Calculated properties

Crystal, Symmetry, Case, measured, Method, V/N [Å³ per atom]
GaAlIn2Te4, I-42m, -, -, MACE-MPA-0 (machine-learned potential), 33
SnHgAgCuS4, I-4, -, -, BEEF-vdW, 24
Ba2KO6At, R-3, -, -, PET-MAD-S 1.6 (machine-learned potential), 17
Hg2PbTeSSe, P2_1, -, -, r2SCAN, 32
B2 ScRu, Pm-3m, -, volume 16.43 Å³/atom (diffraction), LDA, 15
NbAgSe3, Cmcm, -, -, HSE06, 21
GaHg3Ba2, Pmm2, -, -, PBEsol, 29
AlZn2CuS4, I-4, -, -, B3PW91, 19
AlIn2ScN4, Amm2, -, -, PBEsol, 14
YCuTe2, P2/m, -, -, r²SCAN+D3(BJ), 27
LiIrBi2O6, R3, -3.6% biaxial strain in the (11-20) plane, -, PET-OMat-S (machine-learned potential), 13
Sn2SSeTe2, P3m1, (0001) plane strained biaxially by -2%, -, r²SCAN+rVV10, 28